Simulation summary

When InRbBr2 in Pnma is calculated with HSE06+D3, the calculated electronic band gap is 1.48 eV. Experiment gives LiTaO3 (R3c) an optical gap of 4.64 eV (single crystal, optical absorption). We ran r2SCAN on LiTaO3 in Pnna and found that its calculated electronic band gap is 3.68 eV. We ran r2SCAN on Al3Sc2Lu3O12 garnet and found that its calculated electronic band gap is 5.11 eV. When RbKBa2Ti2Nb2O12 in Pm is calculated with HSE06, the calculated electronic band gap is 3.82 eV. When ilmenite-type VCuO3 in R-3 is calculated with HSE06, the calculated electronic band gap is 1.73 eV. We ran r2SCAN+U+rVV10 on Ni6CrO8 in P-4m2 and found that its calculated electronic band gap is 0.00 eV. We ran HSE06 on Pb2HfTiO6 in R3m and found that its calculated electronic band gap is 3.90 eV. When Pt8Y8O27 in C2 is calculated with DD-r2SCANH with spin-orbit coupling, the calculated electronic band gap is 2.18 eV.